Computed values

NbTiN (space group P4/nmm) was studied in HSE, where its ΔE$_f$ equals -0.93 eV per atom.

Within SevenNet-0+D3(BJ) (machine-learned potential), trigonal dilithium hexafluorozirconate is found to have a ΔE$_f$ of -3.39 eV per atom.

AcLaTl$_2$Se$_3$S (space group Pm) was studied in SG4, where its ΔE$_f$ equals -1.37 eV per atom.

HgCdSTe (space group P3m1) was studied in PBEsol+D3(BJ), where its ΔE$_f$ equals -0.29 eV per atom.

CaMgAg4 (space group F-43m) was studied in DFT-LDA, where its ΔE$_f$ equals -0.25 eV per atom.

Within PET-OMat-S (machine-learned potential), RbKBr$_2$ (space group R$\bar{3}$m) is found to have a ΔE$_f$ of -1.87 eV per atom.

WMoGe$_4$ (space group C2/m) was studied in HSE, where its ΔE$_f$ equals -0.06 eV per atom.

Within r²SCAN, NbVF$_6$ (space group I4/mmm) is found to have a ΔE$_f$ of -3.19 eV per atom.

Within GGA-PBEsol, Sr$_2$Y$_2$CuAgSe$_6$ (space group Amm2) is found to have a ΔE$_f$ of -1.56 eV per atom.

Ni$_2$AgSb (space group Fm$\bar{3}$m) was studied in HSE, where its ΔE$_f$ equals -0.05 eV per atom.

Within r2SCAN+D4, MgCd4Se3S2 (space group C2) (remark: doubtful: it includes the strain energy of another functional's geometry) is found to have a ΔE$_f$ of -0.93 eV per atom.

Within PBEsol+D3(BJ), Ag$_3$Sb (space group Pmmn) (remark: doubtful: it includes the strain energy of another functional's geometry) is found to have a ΔE$_f$ of 0.04 eV per atom. As measured, Ag3Sb (Pmmn) has a formation enthalpy of 1.13 kJ/mol (powder, EMF of galvanic cells).

Cd$_2$BN$_2$Cl (space group C2/c) was studied in optB88-vdW, where its ΔE$_f$ equals -0.72 eV per atom.

Sn$_5$C$_3$Ge$_2$ (space group I$\bar{4}$m2) was studied in PET-OMat-S (machine-learned potential), where its ΔE$_f$ equals 0.64 eV per atom.

Within r2SCAN+rVV10, HfNb$_5$Au$_2$ (space group P$\bar{4}$m2) is found to have a ΔE$_f$ of -0.18 eV per atom.

YSc$_3$Ag$_6$ (space group Amm2) was studied in GGA-PBEsol, where its ΔE$_f$ equals -0.30 eV per atom.

Within PET-OMat-S (machine-learned potential), In2GaBP3Sb (space group Amm2) is found to have a ΔE$_f$ of -0.06 eV per atom.

Within r2SCAN+rVV10, Cu3InSb2 (space group I4/mmm) (remark: doubtful: it includes the strain energy of another functional's geometry) is found to have a ΔE$_f$ of 0.16 eV per atom.

Within rev-vdW-DF2, NbZr$_2$TiN$_4$ (space group Pmm2) is found to have a ΔE$_f$ of -1.72 eV per atom.

Within PET-OMAD-S (machine-learned potential), BeAu$_2$SiSe$_4$ (space group I$\bar{4}$2m) is found to have a ΔE$_f$ of -0.19 eV per atom.

BaSrMgAs$_2$ (space group Cmc2$_1$) was studied in GGA-PBEsol, where its ΔE$_f$ equals -1.09 eV per atom.

Within GGA-PBEsol, MgLiN (space group P4$_2$/mmc) is found to have a ΔE$_f$ of -0.56 eV per atom.

InAl$_3$BSb$_5$ (space group R3m) was studied in r²SCAN, where its ΔE$_f$ equals 0.00 eV per atom.

SrPtSi$_2$ (space group R$\bar{3}$m) was studied in PET-OMat-S (machine-learned potential), where its ΔE$_f$ equals -0.72 eV per atom.

SrCa$_2$As$_2$ (space group P$\bar{3}$m1) was studied in DFT-LDA, where its ΔE$_f$ equals -1.21 eV per atom.

Within SevenNet-l3i5 (machine-learned potential), Ca$_6$Si$_2$O (space group Fm$\bar{3}$m) is found to have a ΔE$_f$ of -0.88 eV per atom.

Ru$_2$GaAl (space group P4/mmm) was studied in vdW-DF-cx, where its ΔE$_f$ equals -0.46 eV per atom.

MgZn$_2$SeTe$_2$ (space group Imm2) was studied in PET-OMAD-S+D3(BJ) (machine-learned potential), where its ΔE$_f$ equals -0.57 eV per atom.

Within RPA@r2SCAN, BaCa$_3$Se$_4$ (space group Cmmm) is found to have a ΔE$_f$ of -2.27 eV per atom.

Within GGA-PBEsol, TiV$_2$TaC$_4$ (space group R3m) is found to have a ΔE$_f$ of -0.66 eV per atom.

Within PBEsol+D3, BaSrTeBr$_2$ (space group P2/m) is found to have a ΔE$_f$ of -2.32 eV per atom.

HfCoNiSi$_3$ (space group R3m) was studied in PET-OMat-S (machine-learned potential), where its ΔE$_f$ equals -0.51 eV per atom.